Calculated properties

Measurements on Cr5B3 (I4/mcm) find a = 5.46, c = 10.64 Å (diffraction).
Q: What does vdW-DF3-opt2 give for tetragonal Cr5B3 (chromium boride) (I4/mcm, #140)?
A: The lattice parameter a is 5.409 Å and the unit-cell parameter c is 9.895 Å.

In experiments on WMnO4 (P2/c), the bulk modulus is 131 GPa (single crystal, high-pressure single-crystal diffraction of Macavei and Schulz).
Task: estimate the PBE+D3 result for huebnerite WMnO4 (remark: D3 may have made this false).
Answer: bulk modulus B_0 129 GPa